## Sn$_2$SiGeSe$_8$, 2D sheet
PBEsol+D3(BJ) results
energy of formation: -0.17 eV per atom

## AlCu [R-3m]
PET-OMat-S (machine-learned potential) results
volume: 13.6 Å³ per atom
observed: AlCu (C2/m): volume = 14.03 Å³/atom (diffraction)

## Ga$_2$PAs [Pmc2$_1$, no. 26], (110) surface, 6.9 Å film
PET-MAD-S 1.6+D3(BJ) (machine-learned potential) results
surface energy: 0.80 J/m²

## Hf3SnSe8 [P-3m1], neutral Hf vacancy, 36-atom cell
PBE+D3(BJ) results
mean outward shift of the defect site's first shell of neighbours: -0.053 Å
largest shift of a host atom: 0.274 Å

## VNbS$_4$ [Cmmm, no. 65], (100) surface, 12.3 Å film
DFT-PBE results
remark: doubtful: it includes the strain energy of another functional's geometry
surface energy: 0.40 J/m²

## Al3AsSb2 [Cm], neutral Sb vacancy, 30-atom cell, from the pure elements
DFT-PBE results
remark: doubtful: it includes the strain energy of another functional's geometry
defect formation energy: 3.06 eV

## corundum-type In$_2$O$_3$ [R$\bar{3}$c, no. 167], (0001) surface, 7.4 Å film
DFT-PBE results
calculated band gap: 1.54 eV
observed: bulk In2O3 (rhombohedral (corundum-type), from the matched diffraction card and hexagonal indexing, R-3c): optical gap = 3.08 eV (powder, UV-visible absorption)

## GaP [I$\bar{4}$m2, no. 119], tin substitutional on gallium, under +2.4% of biaxial strain in the (001) plane, 1 in 16
DFT-PBEsol results
lattice constant a: 3.936 Å
lattice constant c: 5.344 Å
mean distance from the doped site to its 4 nearest neighbours: 2.528 Å
change in volume per atom: 0.503 %